How well do first-principles methods describe C18H12Lu2O14 (P-1)?

Volume: experiment: 10.74 Å³/atom (295 K, diffraction) | calculated: r2SCAN+rVV10 10.36 Å³/atom